We ran HSEsol on anti-K2NiF4-type Sr$_4$Sb$_2$O and found that its theoretical bandgap energy is 1.45 eV.

When post-perovskite MgGeO$_3$ is calculated with HSE06+BSE, the BSE refractive index at 589 nm is 1.995. As measured, MgGeO3 (phase not stated) has a refractive index of 1.759 (at 589 nm, greatest principal value).

We ran HSE06+BSE on AlSCl (space group No. 160) (-0.8% axial strain in the [11$\bar{2}$0] direction) and found that its binding energy of the lowest zero-momentum exciton is 0.586 eV, its first bright exciton energy E$_X$ is 4.578 eV, its threshold energy for strong absorption (10 per micrometer) is 4.504 eV, its reflectance at 589 nm is 12.68 % and its 589 nm refractive index is 2.106.

We ran DFT (r2SCAN) on HfZr3Se12 (space group Cm) and found that its m$_h$* (harmonic average over directions) is 0.570 m0.

When an isolated sheet of S4 Se1 Te1 Zr3 is calculated with DFT (PBEsol), the electron affinity (EA) is 5.22 eV.

We ran DFT (r2SCAN) on Mn5AlSi4 (space group P4/mmm) and found that its average DOS within approximately ±0.2 eV of the Fermi level is 0.422 states/eV per atom and its largest local magnetic moment (spin contribution) is 2.673 μ_B.

We ran hybrid DFT (HSE06) on AlCuBr$_4$ (space group No. 82) and found that its density ρ is 3.546 g/cm^3 and its unit cell dimension a is 6.040 Å.

When MnCd$_3$S$_2$Se$_2$ (space group No. 166) is calculated with DFT (PBEsol), the density ρ is 6.306 g/cm^3, the average nearest-neighbour interatomic distance is 2.683 Å, the unit cell dimension a is 3.838 Å, the length of lattice vector c is 38.03 Å and the average distance from the Mn site to its 6 nearest neighbors is 2.660 Å.

We ran GAM on Ni$_5$U (space group No. 216) (+3% biaxial strain in (001), no Poisson relaxation) and found that its E$_{strained}$ − E$_{unstrained}$ is 20.53 meV atom⁻¹ and its average in-plane normal stress (+ tensile, − compressive) is 8.584 GPa.

When VTiO$_4$ (space group No. 119) is calculated with DFT (r2SCAN), the formation energy from the elements is -2.97 eV per atom.

We ran DFT (PBEsol) on Ag$_8$ScZr (space group No. 12) and found that its wavenumber of the lowest-lying optical phonon at the Brillouin zone centre (negative if imaginary) is 56.85 cm^-1.

We ran r²SCAN-L on CaCdPH (space group P63mc) (-1% biaxial strain in the (0001) plane) and found that its m$_e$* is 0.50 m0.

We ran rVV10+U on U$_3$O$_8$ (space group No. 65) (relaxed from Cmmm) and found that its largest local magnetic moment (spin contribution) is 0.878 μ_B.

We ran hybrid DFT (HSE06) on stibivanite-2M (Sb$_2$VO$_5$) (AFM stacking of FM (001) layers) and found that its theoretical E$_g$ (direct) is 3.612 eV and its largest local magnetic moment (spin contribution) is 1.029 μ_B.

When CuS (space group No. 194) is calculated with PET-MAD-S 1.6 (machine-learned potential), the cell volume per atom is 14.6 A^3/atom. In experiments on CuS (Cmcm), the volume is 16.71 Å³/atom (8 K, diffraction).

We ran hybrid DFT (HSE06) on PdCoCaGe$_2$ (space group No. 119) and found that its bulk modulus B is 88 GPa.

We ran HSE06+D3 on PbH$_3$Cl (space group No. 36) (at 1 gigapascals) and found that its cell volume per atom is 17.2 A^3/atom.

We ran hybrid DFT (HSE06) on RhKSe$_2$ (space group No. 166) and found that its m$_e$* is 0.32 m0.

When SnAg$_4$Sc$_5$ (space group No. 123) is calculated with PET-OMat-S (machine-learned potential), the formation energy from the elements is -0.34 eV per atom.

We ran hybrid DFT (HSE06) on TaCo2B4 (space group Immm) and found that its wavenumber of the lowest-lying optical phonon at the Brillouin zone centre (negative if imaginary) is 174.7 cm^-1.

We ran DFT (r2SCAN) on YZrNO2 (space group I212121) (at 8 GPa) and found that its m$_h$* (harmonic average over directions) is 1.069 m0.

When C3H20Cl2N2O5Pt (space group P-1) (at 1.5 GPa) is calculated with MACE-MPA-0+D3(BJ) (machine-learned potential), the wavenumber of the lowest-lying optical phonon at the Brillouin zone centre (negative if imaginary) is -97.17 cm^-1.

When Cd$_3$Mg$_3$S$_4$Se$_2$ (space group No. 156) is calculated with PET-OMAD-S (machine-learned potential), the formation energy from the elements is -0.97 eV per atom.

When ZnSiO$_3$ (space group No. 161) is calculated with vdW-DF (remark: doubtful: the cell may not be fully relaxed), the wavenumber of the lowest-lying optical phonon at the Brillouin zone centre (negative if imaginary) is -72.58 cm^-1.